claudetite (As2O3) | r2SCAN+D4 | ΔEf: -1.3 eV per atom; vs lab value: formation enthalpy = -312.8 kcal/mol for As4O6 (monoclinic, 298 K)
hexagonal Br6CsInMg2 (space group P-6m2) | r2SCAN | mass per unit volume: 4.08 g cm⁻³ | energy relative to the most stable decomposition products: 29 meV/atom | cohesive energy per atom: 3.03 eV per atom
tetragonal Ga2InSrTl (space group I-4m2) | r2SCAN | ΔEf: -0.4 eV per atom
tetragonal ClF5H4 (space group I4) | HSE06 | theoretical band gap: 5.2 eV
BiInS2Cl2 (space group P21/m) | optB86b-vdW | mass per unit volume: 4.99 g cm⁻³ | energy relative to the most stable decomposition products: 25 meV/atom
LiAu3 (space group I4/mmm) | PBEsol | ΔEf: -0.3 eV per atom
orthorhombic CsPS2Se2Sr (space group Pnma) | r2SCAN+rVV10 | dn_avg/dP: 46.95 10⁻³ per GPa | maximum stress-optic coefficient: 16.51 per TPa | highest AO figure of merit for longitudinal acoustic waves: 70.3 10⁻¹⁵ s³/kg | maximum Brillouin figure of merit n⁷p²/(ρv): 900.9 10⁻⁹ m² s/kg
orthorhombic GeSi (space group Pmma), temperature: 300 | Boltzmann equation in PET-MAD, on a structure that the potential relaxed and DFT didn't | wave-like tunneling fraction of κL at room temperature from the Boltzmann transport equation with a machine learning potential: 0.0 % | MLIP-BTE ratio of four-phonon to total scattering for heat-conducting modes at room temperature: 6 % | κ-weighted median phonon MFP (MLIP, BTE, 300 K): 353.5 nm
orthorhombic Ca3PbSn2 (space group Cmcm) | r2SCAN | ΔEf: -0.7 eV per atom
tetragonal La2PbS4 (space group I-42d) | r2SCAN | magnetic moment: 0.0 μ_B/atom
Li2Zn3Al (space group P63/mmc) | r2SCAN, from the optical spectrum | free-carrier plasma energy: 5.66 eV
orthorhombic B6CrLaMo (space group Imm2) | r2SCAN | ΔEf: -0.5 eV per atom
monoclinic BrN3Sr2U (space group P21/c) | r2SCAN | mass per unit volume: 6.37 g cm⁻³ | energy relative to the most stable decomposition products: 75 meV/atom | cohesive energy per atom: 5.13 eV per atom
tetragonal S4SiTi (space group I-4) | HSE06 | theoretical band gap: 2.4 eV
ReTc3 (space group P63/mmc) | PBEsol with the coupling to phonons | Sommerfeld constant γ: 15.31 mJ/(mol K²)
tetragonal GaGeHf2Te2 (space group P-4m2) | r2SCAN+rVV10 | volume: 21 Å3/atom
cubic Al3O12Sc5 (space group Ia-3d) | r2SCAN | ΔEf: -3.6 eV per atom
orthorhombic Cs2N2Ti (space group Ibam) | r2SCAN | magnetic moment: 0.0 μ_B/atom
La2CCl2 (space group P-3m1) | r2SCAN+D4 | mass per unit volume: 4.54 g cm⁻³
trigonal BaCdHSb (space group P3m1) | r2SCAN | theoretical Kane energy parameter of the lowest vertical band-to-band transition: 9.96 eV | theoretical absorption onset relative to the band gap: 0.08 eV
tetragonal CuLiO (space group I4/mmm) | HSE06 | theoretical smallest valence-to-conduction band separation at the same k-point: 3.06 eV | mass per unit volume: 4.19 g cm⁻³ | energy relative to the most stable decomposition products: -17 meV/atom
trigonal Ga2O6U (space group P-31m), temperature: 300 | PBEsol | phonon thermal conductivity κph in the best heat-conducting direction at room temperature (Boltzmann transport, PBEsol functional): 13.39 W/m-K | lattice thermal conductivity along the least conductive direction at room temperature (BTE, PBEsol): 12.09 W/m-K | lattice thermal conductivity anisotropy κ_max/κ_min at room temperature (PBEsol, BTE): 1.11 | κl,avg (300 K, isotopically pure, BTE, PBEsol): 12.55 W/m-K | average fractional linewidth Γ/ω at room temperature from the phonon BTE with PBEsol force constants: 2.1 % | phonon mean free path at 50% cumulative lattice thermal conductivity at room temperature (BTE, PBEsol): 55.7 nm
rhombohedral BeP2Se6Zn (space group R3) | HSE06 | theoretical band gap: 2.5 eV
orthorhombic O7SbSm3 (space group Cmcm) | r2SCAN (remark: 4f levels left out) | theoretical band gap: 3.6 eV
monoclinic N3PTi (space group Cc) | r2SCAN | low-frequency dielectric constant: 11
orthorhombic Ag2GeS3 (space group Cmc21) | r2SCAN+rVV10 | theoretical smallest valence-to-conduction band separation at the same k-point: 1.14 eV; vs lab value: smallest direct gap = 2.13 eV (powder, UV-vis diffuse reflectance)
Rb2K5MgSn (space group P-6m2) | r2SCAN | mass per unit volume: 1.37 g cm⁻³ | energy relative to the most stable decomposition products: 43 meV/atom | cohesive energy per atom: 1.26 eV per atom | density of states at the Fermi level: 0.68 per eV per atom
tetragonal O2PrTeY (space group P4/nmm) | r2SCAN (remark: 4f moments left out) | magnetic moment: 0.0 μ_B/atom
monoclinic BaTe4Th (space group C2/m) | r2SCAN+rVV10 | volume: 35 Å3/atom
orthorhombic Cl5Li2NORu (space group Pmn21) | r2SCAN | ΔEf: -1.2 eV per atom
orthorhombic Ca2F6Ra (space group Immm) | HSE06 | magnetic moment: 0.0 μ_B/atom
tetragonal LiNa2PS4 (space group I-42m) | r2SCAN+rVV10 | theoretical band gap: 2.6 eV